Within PBE, cubic Ag2O (space group Pn-3m) is found to have a volume of 18.5 Å³/atom. As measured, it has a volume of 17.98 Å³/atom (diffraction).
InAlAsN (space group Pmm2) was studied in PBE, where its density of states within about 0.2 eV of the Fermi level equals 0.275 states/eV per atom and its mean Fermi velocity equals 7.157 10⁵ m/s.
Within PBE, Ge3HfO8 (space group Immm) (-0.75% uniaxial strain along [010]) is found to have a hole mass (harmonic mean over directions) of 1.622 m_e, an energy relative to the unstrained cell of 0.568 meV/atom and a uniaxial stress, positive in tension of -2.287 GPa.
MgP2O6 (space group P42/mnm) was studied in PBEsol, where its static permittivity equals 17.5.
Within LDA, Co6ZrSi2Ge4 (space group P-6m2) is found to have a lattice constant a of 4.916 Å, a lattice constant c of 7.541 Å, a density of 8.329 g/cm³ and a mean distance to the nearest neighbour of 2.381 Å.
Ga6N5P (space group Cm) was studied in PBE (remark: doubtful: it includes the strain energy of another functional's geometry), where its energy of formation equals -0.32 eV/atom.
Within LDA, ZrSn3S8 (space group R-3m) (+3.6% uniaxial strain along [0001]) is found to have a computed smallest direct gap of 0.362 eV.
Within PBEsol, NbBiPb2O6 (space group P4/mmm) is found to have a density of states within about 0.2 eV of the Fermi level of 0.193 states/eV per atom.
Within vdW-DF2, Mo2WS6 (space group Cm) is found to have a computed band gap of 0.83 eV.
Within PET-OMat-S (machine-learned potential), InNi2Nb (space group P4/mmm) (remark: without LO-TO splitting) is found to have a top optical phonon of 230 cm-1.
ZnCdAsCl (space group P-6m2) was studied in HSEsol, where its computed band gap equals 0.00 eV.
Within PBEsol, TiZrSe4 (space group P21/m) is found to have a mean distance from the Se site to its first shell of neighbours of 2.671 Å.